Simulation summary

Q: What does r²SCAN give for rhombohedral Sr$_{2}$NiCu (R3m)?
A: The cell length a is 4.190 Å, the cell length c is 23.63 Å, the ρ is 4.125 g cm⁻³, the average distance from each atom to its closest neighbor is 2.773 Å and the minimum atomic pair distance r$_{min}$ is 2.419 Å.

Q: What does r²SCAN+SOC give for a neutral Zn antisite on the Cd site (Zn$_{\mathrm{Cd}}$) (site 2 of 3) in rhombohedral Cd$_{3}$Zn$_{4}$S$_{4}$Se$_{3}$ (R3m) (42-atom host supercell)?
A: The theoretical largest gap near E$_{F}$ is 1.296 eV and the theoretical energy of the lowest unoccupied state relative to the highest occupied state is 1.296 eV.

Task: estimate the HISS result for the tetragonal Mo$_{3}$Cr$_{4}$ (1 1 0) surface (I4/mmm) (t$_{film}$ = 6.3 Å).
Answer: theoretical VBM–CBM gap 0.00 eV

Q: What does PET-MAD-S 1.6 (machine-learned potential) give for tetragonal Sr$_{5}$Ca (P4/mmm) (remark: doubtful: it relaxed to a cell whose proportions differ from the given one's by over 8%)?
A: The formation energy from the elements is 0.01 eV/atom.

Task: estimate the SOGGA result for tetragonal CaMgAgGaSe$_{4}$ (I$\bar{4}$).
Answer: bulk modulus K 49 GPa

Q: What does r²SCAN+D3(BJ) give for Br substituting for S (Br$_{\mathrm{S}}$) in monoclinic BSF (P2$_{1}$/m) (substitution level 1/16)?
A: The cell length a is 4.933 Å, the b is 3.130 Å, the cell length c is 6.062 Å and the relative change in volume per atom is 2.655 %.

Q: What does HSE06+D3(BJ) give for Tl substituting for Si in InSiTe3 (P-31m) (25% Tl) (remark: doubtful: the run may have ended in a false, metastable or unconverged electronic or spin state)?
A: The theoretical largest gap near E$_{F}$ is 0.585 eV.

Task: estimate the GGA-PBEsol result for tetragonal Hf$_{5}$Mn$_{4}$Ga (P4/mmm).
Answer: lowest zone-center optical phonon frequency (negative if imaginary) 36.28 cm^-1

As measured, TaO2 (P42/mnm) has a band gap of 0.3 eV (film, spectroscopic ellipsometry).
Q: What does DFT-LDA give for Nb substituting for Ta in TaO2 (I41/a) (1 in 8)?
A: The theoretical largest gap near E$_{F}$ is 1.732 eV and the theoretical energy of the lowest unoccupied state relative to the highest occupied state is 0.000 eV.

Task: estimate the GGA-PBEsol result for the tetragonal Ti$_{5}$In$_{4}$ (1 1 0) surface (I4/mmm) (t$_{film}$ = 14.3 Å).
Answer: electronic DOS in a window of about ±0.2 eV centered on the Fermi energy 1.120 states/eV per atom

Task: estimate the r²SCAN result for TiCuAl2 (R-3m).
Answer: electronic DOS in a window of about ±0.2 eV centered on the Fermi energy 0.741 states/eV per atom

Q: What does DFT-LDA give for rhombohedral NaLiMn$_{2}$Cl$_{6}$ (R3)?
A: The largest local magnetic moment (spin contribution) is 4.271 μB.